DFT results

EAM (force field) predicts that AlCuTi (space group P-6m2) (remark: doubtful: it relaxed to a cell whose proportions differ from the given one's by over 8%) has an elastic constant C44 of 13.86 GPa, a VRH Poisson's ratio of 0.325, a polycrystalline longitudinal elastic wave velocity vl of 4.219 km/s, a transverse acoustic velocity vT in polycrystalline form of 2.149 km/s and a Debye temperature (elastic) of 286.7 K.

HSE gives a (001)-oriented surface of CrMo4V8 (space group C2/m) (d_slab = 9.1 Å) a density of states within about 0.2 eV of the Fermi energy of 0.641 states/eV per atom.

HSE gives a Sn(In) center in AlIn2N2As (space group Imm2) (1 out of 10) a ΔE_sub of 1.18 eV.

GGA-PBEsol predicts that a neutral O(i) center in trigonal K2GeF6 (27-atom cell, μi = μi(pure element)) has a formation energy of 2.58 eV.

HSE gives Sn2MnMg3Br18 (space group P-1) (remark: doubtful: it includes the strain energy of another functional's geometry) an energy of mixing ΔE_mix (reference states: MgSnBr6 and MgMnBr6, both in space group R-3) of 2.892 meV atom⁻¹.

r2SCANh predicts that Zn2MgO3 (space group Pm) has a calculated width of the largest electronic gap close to EF of 2.791 eV and a calculated gap between the highest occupied and lowest unoccupied levels of 2.791 eV. As measured, Zn2MgO3 (alloy, P63mc) has a band gap of 3.99 eV (film, optical transmission).

vdW-DF-cx predicts that a neutral V(In) center in InAg2Au3 (space group P-6m2) (24 atoms/cell) (remark: doubtful) has a density of states within about 0.4 eV of the Fermi energy of 0.331 states/eV per atom.

HSE predicts that YSc3In4N8 (space group R3m) has an E_form of -0.85 eV/atom.

GGA-PBEsol gives Re substituting for Mn in ScHfMn4 (space group F-43m) (1 in 16) a ΔE_sub of -0.20 eV.

r2SCAN+rVV10 gives laitakarite (Bi4Se3) a lattice parameter along the a axis of 4.275 Å and a lattice constant c of 40.59 Å. Experimentally, it has a = 4.27, c = 40 Å (hexagonal axes, R-3m, single crystal, X-ray diffraction).

r²SCAN predicts that a (101)-oriented surface of Au4Pd2Ca (space group I4/mmm) (d_slab = 4.2 Å) has a work function of 5.05 eV.

SCAN+rVV10 gives TiWTa5C7 (space group R3m) a density of states within about 0.4 eV of the Fermi energy of 0.316 states/eV per atom.

r²SCAN gives GeSi2 (space group P21/m) a volume per atom of 20.9 Å^3/atom.

GGA-PBEsol predicts that Cs3BAs2 (space group C2/c) has a calculated energy band gap of 1.62 eV. When Cs3BAs2 (monoclinic) is measured, the band gap is 1.8 eV (single crystal).

WC predicts that the (10-10) surface of SrNiCu2 (space group R-3m) (7.1 Å film) has a density of states within about 0.2 eV of the Fermi energy of 0.613 states/eV per atom.

GGA-PBEsol gives BaMgAgGa (space group R3m) a volume per atom of 27.4 Å^3/atom.

r²SCAN predicts that a (101)-oriented surface of Sc5Si3 (space group I4/mcm) (d_slab = 11.9 Å) has a work function of 3.41 eV.

BEEF-vdW gives Al2IrCr (space group Fm-3m) (remark: doubtful: it includes the strain energy of another functional's geometry) an E_form of -0.56 eV/atom.

WC predicts that MnTe4 (space group P4/mcc) (remark: not the ground state) has a total magnetic moment per atom of 0.55 μB/atom.

MACE-MPA-0+D3(BJ) (machine-learned potential) gives a Zn(In) center in In4PAs2Sb (space group I-42m) (1 out of 16) a ΔE_sub of 0.02 eV.

PBE0 predicts that a Na(V) center in VLuO4 (space group C2/c) (1 out of 4) has a calculated width of the largest electronic gap close to EF of 3.688 eV, a calculated gap between the highest occupied and lowest unoccupied levels of 3.688 eV, a total magnetization of the cell of 4 Bohr magnetons and a highest spin moment of any atom of 0.702 Bohr magnetons. In experiments on undoped VLuO4 (I41/amd), the band gap is 3.76 eV (optical absorption).

r2SCAN+D3(BJ) predicts that gamma-H4NBr (space group P4/nmm) has an E_form of -0.66 eV/atom. Experiment gives H4NBr (solid, Pm-3m) a formation enthalpy of -271 kJ/mol (298 K).

SOGGA gives a (10-10)-oriented surface of CoIr2Sc3 (space group P-3m1) (d_slab = 11.6 Å) a work function of 3.31 eV.

GGA-PBEsol predicts that Ge6Si9Sb (space group P1) (near pair) (remark: doubtful: the reference from which the result counts may be unsound) has a pair association energy (negative favors association) of 0.328 eV.

HSE03 gives the (110) surface of Zr2NbBi (space group P4/mmm) (10.4 Å film) a calculated energy band gap of 0.00 eV.

GGA-PBEsol gives a (110) thin film of BiFr3 (thickness ≈ 10 Å, Na substituted for the outermost Fr) (remark: doubtful) a density of states within about 0.2 eV of the Fermi energy of 0.619 states/eV per atom.

r²SCAN gives CaMn4Al8 (space group Immm) (remark: not the ground state; doubtful) a density of states within about 0.4 eV of the Fermi energy of 0.649 states/eV per atom.

r²SCAN gives a neutral V(Mg) center in MgCaBa3 (space group Cmcm) (30 atoms/cell) a mean outward NN displacement Δr around the defect of 0.083 Å and a largest displacement magnitude among host-lattice atoms of 0.708 Å.

GGA-PBEsol predicts that NiCo3Fe4B4 (space group Amm2) has a density of states within about 0.4 eV of the Fermi energy of 0.934 states/eV per atom, a degree of spin polarisation around EF of -26.17 % and a highest spin moment of any atom of 1.698 Bohr magnetons.

GGA-PBEsol gives SrPt2SnAs (space group P21/m) a volume per atom of 21.0 Å^3/atom.

r²SCAN predicts that a (110)-oriented surface of Sc3Y2 (space group I4/mmm) (d_slab = 4.8 Å) (remark: doubtful: it includes the strain energy of another functional's geometry) has a γ_surf of 1.06 J/m².

GGA-PBEsol gives MoNaKO2F4 (space group P4/nmm) a volume per atom of 16.6 Å^3/atom.